1. Sr2AlTaO6 in P4/mmm, +0.5% uniaxial strain along [100]: HSE06@PBE calculated E_gap 3.0 eV
2. AuGaTe2 in R3m: PW91 (remark: doubtful) mean magnitude of the group velocity on the Fermi surface 4.287 10⁵ m/s
3. InAlN2 in P3m1, under biaxial strain of +1.6% in the (0001) plane: PBEsol calculated minimum direct band gap 0.974 eV [measured: Al0.5In0.5N (alloy, wurtzite, P63mc): optical gap 2.56 eV (film, sputtered on sapphire, degenerate n-type 10^20-10^21 cm-3, Burstein-Moss shifted)]
4. Ge3SSeTe in P3m1: PBEsol mean atomic volume 22 Å³ per atom
5. YNi2Si2 in I4/mmm: vdW-DF2 mean density of states in a window of roughly ±0.2 eV centred on E_F 0.593 states/eV per atom
6. HfAl in P4/mmm: PBE c13 81.12 GPa, c33 158.0 GPa, c44 95.98 GPa, ν_H 0.264, polycrystalline P-wave velocity 4.644 km s⁻¹, shear sound speed (polycrystalline) 2.631 km s⁻¹
7. Ge2As2STe4 in Cm: PBE density ρ 5.346 g/cc, average distance from each atom to its closest neighbor 2.615 Å, lattice constant a 13.44 Å, unit-cell parameter b 5.759 Å, unit-cell edge length c 9.459 Å, lattice angle β of the conventional cell 134.7 degrees
8. cubic perovskite lead metastannate: PBEsol calculated E_gap 0.9 eV [measured: PbSnO3 (Fd-3m): band gap 2.8 eV (powder, UV-vis diffuse reflectance)]
9. KBi5V4O18 in Cm: r2SCAN max. atomic spin moment m_s 0.000 μ_B
10. In4Te5S in Cm: PBE+D3(BJ) (remark: doubtful) orientationally averaged effective hole mass (harmonic average) 0.784 m_0
11. Hf2Au in I4/mmm: PBEsol (remark: without LO-TO splitting) top zone-centre optical mode 167 1/cm
12. lithium zinc antimonide (LiZnSb) in P63mc, +1.2% uniaxial deformation along [010]: LDA mean atomic volume 19 Å³ per atom
13. SrBaTi2O6 in Pmm2: PBEsol formation energy per atom -3.2 eV atom⁻¹
14. cesium manganese triiodide (CsMnI3) in P63/mmc, +3% biaxial strain parallel to (0001), zero out-of-plane strain: r2SCAN magnetization M 0.0 Bohr magnetons per atom
15. GdGaGe in P-6m2: PBE formation energy per atom -0.6 eV atom⁻¹
16. PbGeBi2 in P3m1: PBE mean atomic volume 35 Å³ per atom
17. Pd3AuCu4 in Pmm2: PET-OMat-S (machine-learned potential) mean atomic volume 14 Å³ per atom
18. Rb2SnO2 in P212121, -1.5% biaxial strain in the (001) plane: PET-OMat-S+D3(BJ) (machine-learned potential) (remark: without LO-TO splitting) top zone-centre optical mode 578 1/cm
19. wurtzite aluminium arsenide in P63mc: PET-OMAD-S (machine-learned potential) bulk modulus 70 GPa [measured: AlAs (zincblende, F-43m): bulk modulus 77 GPa]
20. Hg5Se4Te in I-4m2, +2% uniaxial deformation along [001]: LDA calculated E_gap 0.0 eV
21. stannous oxide (SnO) in Cmce: r²SCAN+rVV10 mean atomic volume 18 Å³ per atom [measured: SnO (P4/nmm): volume 17.48 Å³/atom (diffraction)]
22. Ti2Nb2CN3 in Pmmm, -0.5% uniaxial deformation along [010]: optB88-vdW calculated E_gap 0.0 eV
23. Li2TaNbO6 in R3, under biaxial strain of +1.5% in the (11-20) plane: PBE mean atomic volume 11 Å³ per atom
24. TaNbC in P3m1: PBEsol lattice constant a 3.101 Å, unit-cell edge length c 4.934 Å, density ρ 11.55 g/cc, average distance from each atom to its closest neighbor 2.177 Å